Calculated properties

bismuth oxyselenide [I4/mmm], under 4.5 GPa pressure
functional: DFT (PBEsol)
harmonic average of the effective mass of holes over crystal directions: 0.481 m0
experiment: Bi2O2Se (I4/mmm) at ambient pressure: hole mass = 0.3 m_e (single crystal, transverse, ARPES)

tantalum tungsten zirconium carbide Ta4WZrC6 [P3m1]
functional: LDA (VWN)
D(E) averaged from about 0.4 eV below to about 0.4 eV above EF: 0.325 states/eV per atom

GeZr4O10 [I4/mmm], under 16 GPa pressure
functional: DFT (PBEsol)
unit cell dimension a: 3.481 angstrom
c lattice constant: 24.67 angstrom
density ρ: 6.637 g/cc
mean NN distance: 2.125 angstrom
d_min(O–first shell): 2.091 angstrom
longest O bond length in the first coordination shell: 2.510 angstrom

ZB gallium(III) arsenide
functional: GFN1-xTB (tight binding)
cell volume per atom: 24 Å³/atom
experiment: volume = 22.59 Å³/atom (diffraction)

intermetallic FeCoPd [P3m1]
functional: r2SCAN meta-GGA
remark: doubtful: it includes the strain energy of another functional's geometry
ΔEf: 0.0 eV/atom

HgZn2SeTe2 [I-4m2]
functional: PET-OMat-S (machine-learned potential)
modulus of rigidity (Hill average): 19.76 GPa
VRH-averaged elastic modulus E: 51.25 GPa
single-crystal elastic constant C11: 73.82 GPa
single-crystal elastic constant C12: 19.23 GPa
single-crystal elastic constant C13: 33.14 GPa
single-crystal elastic constant C33: 59.61 GPa

ordered In0.5Ga0.5S, nanosheet, +1% in-plane biaxial strain
functional: DFT (PBEsol)
theoretical bandgap energy: 1.8 eV

bismuth sodium titanate [P4mm]
functional: r2SCAN meta-GGA
density ρ: 5.623 g/cc
mean NN distance: 1.953 angstrom
unit cell dimension a: 5.389 angstrom
minimum Bi–neighbor distance d_min: 2.280 angstrom
experiment: Na0.5Bi0.5TiO3 (alloy, rhombohedral perovskite, R3c): density = 6.01 g/cm³ (ceramic, X-ray density, powder XRD Rietveld)

Te2SO9 [Cmmm], under 4 GPa pressure
functional: r2SCAN meta-GGA
cell volume per atom: 12 Å³/atom

phoenicochroite (CrPb2O5), ε_[100] = -0.8%, uniaxial
functional: DFT (PBEsol)
remark: without LO-TO splitting
highest phonon wavenumber at q = 0 (without LO–TO splitting): 894 1/cm

magnesium cadmium zinc telluride MgCdZn2Te4 [P3m1]
functional: DFT (PBE)
effective mass of electrons: 0.09 m0

WMoS4 [P-6m2], +3% biaxial strain in the (0001) plane
functional: PBE+D3(BJ)
strain component in the direction normal to (0001): -0.958 %

ordered W0.5Mo0.5O3 [P4/mmm], under 2.5 GPa pressure
functional: r2SCAN meta-GGA
cell volume per atom: 14 Å³/atom

RuNiGe2 [Pmn21], at 5 GPa
functional: r2SCAN meta-GGA
cell volume per atom: 14 Å³/atom

Al3PAs2 [P3m1], under 2 GPa pressure
functional: DFT (PBEsol)
ΔV/V: -2.439 %

potassium yttrium titanium oxide KYTi2O6 [Amm2]
functional: DFT-LDA
theoretical bandgap energy: 2.1 eV

Ba2Zr6BCl17 [I4/m], +1.2% biaxial strain in the (110) plane
functional: DFT (PBEsol)
effective mass of electrons: 1.69 m0

intermetallic RuFe [Cm]
functional: PBE+rVV10L
remark: doubtful
D(E) averaged from about 0.2 eV below to about 0.2 eV above EF: 1.451 states/eV per atom

K2MoCl3Br3 [R3m], ε_[0001] = -1.5%, uniaxial
functional: DFT (PBE)
cell volume per atom: 30 Å³/atom

tin titanium oxide SnTi2O6 [C2], (001)-plane biaxial strain: +0.5%
functional: rigid-ion Morse (force field)
remark: doubtful: this method may have relaxed the cell to another structure than the given one
energy relative to the unstrained structure: 0.201 meV atom⁻¹
average in-plane stress (tensile positive): 0.311 GPa

potassium thallium iodide KTlI2 [P-3m1]
functional: DFT (PBEsol)
single-crystal elastic constant C13: 12.04 GPa
single-crystal elastic constant C33: 23.49 GPa
single-crystal elastic constant C44: 10.97 GPa
Poisson's ratio (Voigt–Reuss–Hill average): 0.329
polycrystalline longitudinal elastic wave velocity vl: 2.132 km/s
shear sound speed (polycrystalline): 1.075 km/s

zeta-FeZn13, (001)-plane biaxial strain: +1.6%
functional: PET-OMAD-S (machine-learned potential)
cell volume per atom: 14 Å³/atom
experiment: unstrained FeZn13 (C2/m): volume = 14.66 Å³/atom (293 K, diffraction)

intermetallic Tl3Al [P-6m2], under 0.5 GPa pressure
functional: DFT (PBE)
ΔV/V: -1.626 %

indium aluminum phosphide InAl2P3 [I-4m2], using the InAl2As3 cell parameters
functional: r2SCAN meta-GGA
theoretical bandgap energy: 1.9 eV